SevenNet-0 (machine-learned potential) run on Lu6As3Sb2Bi (space group C2/m, No. 12) finished: mean atomic volume = 25.7 Å^3/atom
r2SCAN meta-GGA run on TaTi3Co12 (space group Immm), at 1.5 GPa (remark: doubtful) finished: mean atomic volume = 11.8 Å^3/atom
PET-OMat-S (machine-learned potential) run on TaW2C2 (space group P63/mmc, No. 194) finished: mean atomic volume = 12.7 Å^3/atom
GFN1-xTB (tight binding) run on In2AlP3 (space group I4/mmm, No. 139) finished: mean atomic volume = 19.2 Å^3/atom
DFT (PBEsol) run on W3MoGe2Si6 (space group Pm), +2% uniaxial strain along [010] finished: mean atomic volume = 14.0 Å^3/atom
SCAN run on CsIrS2 (space group P63/mmc, No. 194) finished: mean atomic volume = 22.1 Å^3/atom
r2SCAN meta-GGA run on NiAu4Cu3 (space group Pmmm, No. 47) finished: mean atomic volume = 14.4 Å^3/atom
SevenNet-0 (machine-learned potential) run on Cs2NaNbOBr5 (space group I4mm, No. 107) finished: mean atomic volume = 33.4 Å^3/atom
CHGNet 0.3.0 (machine-learned potential) run on Ir3PtCu (space group R3m, No. 160), external pressure of 2.5 GPa finished: mean atomic volume = 14.3 Å^3/atom
r2SCAN meta-GGA run on PtNiCu2Al6 (space group P3m1, No. 156) finished: mean atomic volume = 14.7 Å^3/atom
PET-OMat-S (machine-learned potential) run on AuAgSn4 (space group P4/mmm, No. 123) finished: mean atomic volume = 26.1 Å^3/atom
r2SCAN meta-GGA run on TiNb3Ga4 (space group Pmm2, No. 25), (001) biaxial strain, ε = +3% finished: mean atomic volume = 17.1 Å^3/atom
DFT (PBEsol) run on RuWO5 (space group C2/c) finished: mean atomic volume = 12.2 Å^3/atom
r²SCAN+rVV10 run on ScGe2BiTe5 (space group R3m, No. 160) finished: mean atomic volume = 30.4 Å^3/atom
r2SCAN meta-GGA run on Mg4Au3Al (space group R-3m, No. 166) finished: mean atomic volume = 17.7 Å^3/atom
r2SCAN meta-GGA run on Ti5NbNi6 (space group Immm, No. 71) finished: mean atomic volume = 13.4 Å^3/atom
HISS run on Y2RuNiGe4 (space group Amm2, No. 38) finished: mean atomic volume = 18.1 Å^3/atom
PET-OMat-S (machine-learned potential) run on NbRu2Li (space group Fm-3m, No. 225) finished: mean atomic volume = 14.3 Å^3/atom
rev-vdW-DF2 run on Cd2Al2Se3Te2 (space group P-3m1), -1.5% biaxial strain in the (0001) plane finished: mean atomic volume = 27.0 Å^3/atom
HSEsol run on Pd2GaPb3 (space group Fmm2, No. 42) finished: mean atomic volume = 21.0 Å^3/atom
DFT (PBEsol) run on tetragonal double perovskite Cs2AgAuCl6, +0.8% uniaxial deformation along [001] finished: mean atomic volume = 28.6 Å^3/atom; vs observed: unstrained Cs2AgAuCl6 (I4/mmm): volume 29.98 Å³/atom (diffraction)
r2SCAN meta-GGA run on CeCoNiAs2 (space group P4/nmm), -1.2% uniaxial strain along [110] finished: mean atomic volume = 15.9 Å^3/atom
r2SCAN meta-GGA run on Mg2SiS4 (space group P-3m1) finished: mean atomic volume = 19.9 Å^3/atom
PET-OMAD-S (machine-learned potential) run on SrTiSb2 (space group R-3m, No. 166) finished: mean atomic volume = 27.3 Å^3/atom
DFT (PBEsol) run on ordered Cd0.5Zn0.5Se (space group Amm2, No. 38) finished: mean atomic volume = 22.1 Å^3/atom
rev-vdW-DF2 run on Ti4S6TeSe (space group P1, No. 1) finished: mean atomic volume = 20.4 Å^3/atom
DFT (PBEsol) run on Fr2HfH6 (space group P-3m1, No. 164) finished: mean atomic volume = 19.2 Å^3/atom
r2SCAN meta-GGA run on Hg2Zn5S7 (space group I-4m2, No. 119) finished: mean atomic volume = 21.2 Å^3/atom
DFT (PBEsol) run on RbKNaAs (space group P63mc, No. 186) finished: mean atomic volume = 33.5 Å^3/atom
r2SCAN meta-GGA run on Cd4ZnSTeSe3 (space group C2, No. 5) finished: mean atomic volume = 28.0 Å^3/atom
DFT-LDA run on MgIrLi2 (space group P4/mmm, No. 123) finished: mean atomic volume = 14.0 Å^3/atom
DFT (PBEsol) run on MgTiCdGa (space group Pmmm, No. 47), (010) biaxial strain, ε = -1% finished: mean atomic volume = 17.2 Å^3/atom